Simulation summary

AlO in I4/mmm | HSE06 | computed smallest valence-to-conduction band gap at the same k-point: 4.310 eV
Cd₄SnS₃Se₂ in #44, cell parameters taken from Pb₄SnS₃Se₂ | HISS (remark: doubtful) | computed smallest valence-to-conduction band gap at the same k-point: 2.069 eV
AgAlSe₂ (silver aluminum selenide) in #115, (001) in-plane biaxial strain of +1.5% | HSE06 | computed smallest valence-to-conduction band gap at the same k-point: 1.762 eV [experiment: unstrained AgAlSe2 (chalcopyrite, I-42d): band gap 2.55 eV]
ZnWO₄ (zinc tungsten oxide) in #88 | HSE06 | computed smallest valence-to-conduction band gap at the same k-point: 3.721 eV
SnGe₃Si₆ in #44, (100) in-plane biaxial strain of +1.5% | r²SCAN+rVV10 (remark: doubtful: the gap is so narrow that the bands may be crossed or inverted) | computed smallest valence-to-conduction band gap at the same k-point: 0.120 eV
Ga₇NAs₆ in #146, cell parameters taken from Al₇NAs₆ | evGW0@PBEsol | computed smallest valence-to-conduction band gap at the same k-point: 1.114 eV
Ga₅P₄Sb in #160, under 3 GPa | GW (G0W0@r²SCAN) (remark: doubtful) | computed smallest valence-to-conduction band gap at the same k-point: 0.891 eV
Ta₂O₅ (tantalum oxide) in #65 | r²SCAN+D3(BJ) | computed smallest valence-to-conduction band gap at the same k-point: 3.333 eV [experiment: Ta2O5 (Amm2): band gap 4.0 eV (powder, diffuse reflectance)]
ZrS₂ (zirconium sulfide) in #12 | evGW0@r²SCAN | computed smallest valence-to-conduction band gap at the same k-point: 2.074 eV
α-PbO2 in Pbcn | mBJ (remark: doubtful: the gap is so narrow that the bands may be crossed or inverted) | computed smallest valence-to-conduction band gap at the same k-point: 0.074 eV
SiGe₇ in #115, under 2 GPa | GFN1-xTB (tight binding) (remark: doubtful: the gap is so narrow that the bands may be crossed or inverted) | computed smallest valence-to-conduction band gap at the same k-point: 0.123 eV
In2Te5 in I4/m | r²SCAN | computed smallest valence-to-conduction band gap at the same k-point: 1.398 eV
InAl₄As₄Bi in #160 | HSE06 | computed smallest valence-to-conduction band gap at the same k-point: 0.558 eV
n = 2 Ruddlesden–Popper Sr₃Ti₂O₇ | RS-DDH | computed smallest valence-to-conduction band gap at the same k-point: 4.100 eV
C₆H₄ClNO₂ in #1 | rVV10 | computed smallest valence-to-conduction band gap at the same k-point: 3.224 eV
LN-type ZnSnO₃ | evGW@r²SCAN | computed smallest valence-to-conduction band gap at the same k-point: 3.899 eV [experiment: band gap 3.4 eV]